{"formula": "Li2YScTe4", "sg": "P2/m", "xc": "DFT (PBEsol)", "volume per atom [Å³/atom]": 26.2}
{"formula": "MgRhF6", "sg": "R-3", "xc": "DFT (r2SCAN)", "volume per atom [Å³/atom]": 12.1}
{"formula": "Zr2Co2Ni", "sg": "Immm", "xc": "MACE-MPA-0 (machine-learned potential)", "volume per atom [Å³/atom]": 15.3}
{"formula": "Ba2SnO2S2", "sg": "P21/m", "xc": "DFT (r2SCAN)", "volume per atom [Å³/atom]": 23.7}
{"formula": "HfZr2NbSe8", "sg": "I4/mmm", "xc": "DFT (r2SCAN)", "volume per atom [Å³/atom]": 23.0}
{"formula": "Sc4CPb2", "sg": "I4/mmm", "xc": "DFT (r2SCAN)", "volume per atom [Å³/atom]": 21.6}
{"formula": "KTlBiH", "sg": "P3m1", "xc": "r²SCAN50", "volume per atom [Å³/atom]": 29.1}
{"formula": "Cd3STe2", "sg": "Imm2", "case": "-1% (001) biaxial strain", "xc": "SevenNet-l3i5 (machine-learned potential)", "volume per atom [Å³/atom]": 32.5}
{"formula": "Co2Ga2Ge", "sg": "P-3m1", "xc": "MACE-MPA-0 (machine-learned potential)", "volume per atom [Å³/atom]": 13.7}
{"formula": "FeCoNi3", "sg": "Imm2", "xc": "DFT (r2SCAN)", "volume per atom [Å³/atom]": 10.8}
{"formula": "InTaO4", "sg": "Cmcm", "case": "-2.4% (001) biaxial strain", "xc": "TPSS", "volume per atom [Å³/atom]": 14.9, "experiment": "unstrained InTaO4 (P2/c): volume 11.98 Å³/atom (diffraction)"}
{"formula": "C12H8AgN5O3", "sg": "C2", "case": "under 4 GPa pressure", "xc": "r²SCAN+D3(BJ)-ATM", "volume per atom [Å³/atom]": 9.1, "experiment": "C12H8AgN5O3 (C2) at ambient pressure: volume 11.46 Å³/atom (293 K, diffraction)"}